First-principles data

NiAs2 (C2/c), +3% uniaxial strain along [001]
functional: r2SCANh
remark: doubtful: the step to a band edge, which was taken from another method's bands, may not hold here
calculated energy band gap: 0.94 eV
measured: unstrained NiAs2 (β, rammelsbergite, marcasite type, Pnnm): band gap = 0.05 eV (ceramic, approximate thermal gap from 400-500 K data, sintered sample, resistivity versus temperature)

magnesium tin oxide (MgSnO₃) (R32, No. 155), constrained to the CdSnO₃ lattice
functional: PBE+D3
calculated smallest valence-to-conduction band gap at the same k-point: 1.583 eV

tungsten molybdenum nitride (WMoN₂) (R3, No. 146), (112̄0) plane strained biaxially by +2.4%, remaining dimensions unchanged
functional: DFT-PBEsol
remark: doubtful
strain energy: 32.61 meV atom⁻¹

rock-salt YS
functional: DFT-PBE
elastic stiffness constant C44: 21.98 GPa
measured: C44 = 30 GPa

lithium bismuth niobium oxide (Li₂BiNbO₆) (R3, No. 146)
functional: PET-MAD-S 1.6 (machine-learned potential)
remark: without LO-TO splitting
highest Γ-point phonon frequency: 788 cm-1

Al (Fm-3m), -3.6% biaxial strain in the (110) plane
functional: DFT (LDA)
remark: doubtful: it includes the strain energy of another functional's geometry
strain energy: 3.531 meV atom⁻¹

scandium yttrium nitride (Sc₅YN₆) (C2/m, No. 12)
functional: DFT-PBEsol
K0: 202 GPa

cubic Sr₂NiWO₆ (Fm3̄m, No. 225)
functional: PBE0
highest spin magnetic moment among all atomic sites: 1.735 Bohr magnetons
measured: Sr2NiWO6 (I4/m): ordered moment = 1.9 μB (for Ni, give or take 0.2, at 1.5 K, by neutron diffraction, on a powder)

Se (P3₁21, No. 152)
functional: SCAN
hole effective mass (harmonic mean over directions): 0.258 m_e
measured: hole mass = 1.4 m_e (trigonal, density-of-states)

GeSi₂N₄ (Pm, No. 6), ε_biax = +0.75% in the (100) plane
functional: HSE06@PBE
calculated energy band gap: 4.84 eV

W
functional: DFT (LDA)
K0: 343 GPa
measured: bulk modulus = 312 GPa

titanium nitride (TiN) (P6₃/mmc, No. 194), -2% [112̄0] uniaxial strain
functional: CHGNet 0.3.0 (machine-learned potential)
strain energy: 2.484 meV atom⁻¹
longitudinal stress in uniaxial tension (+) or compression (−): -4.641 GPa

thortveitite-type Ca₂As₂O₇
functional: DFT-PBEsol
theoretical density: 3.603 g cm⁻³
nearest-neighbor distance averaged over all atoms: 1.800 Å
lattice parameter a: 7.039 Å
b-axis length: 9.309 Å
c-axis lattice parameter: 4.911 Å
β (conventional cell): 101.6 °

SmBCO (Ba₂SmCu₃O₇), ε_biax = -3% in the (001) plane
functional: DFT-HSE06
calculated energy band gap: 0.00 eV

zirconium titanium telluride (ZrTiTe₄) (Cmc2₁, No. 36)
functional: PBE+D3(BJ)
heat of formation: -0.63 eV per atom

Mn-Fe-Co compound MnFe₂Co (Pmmm, No. 47)
functional: DFT-PBE
remark: doubtful
heat of formation: 0.03 eV per atom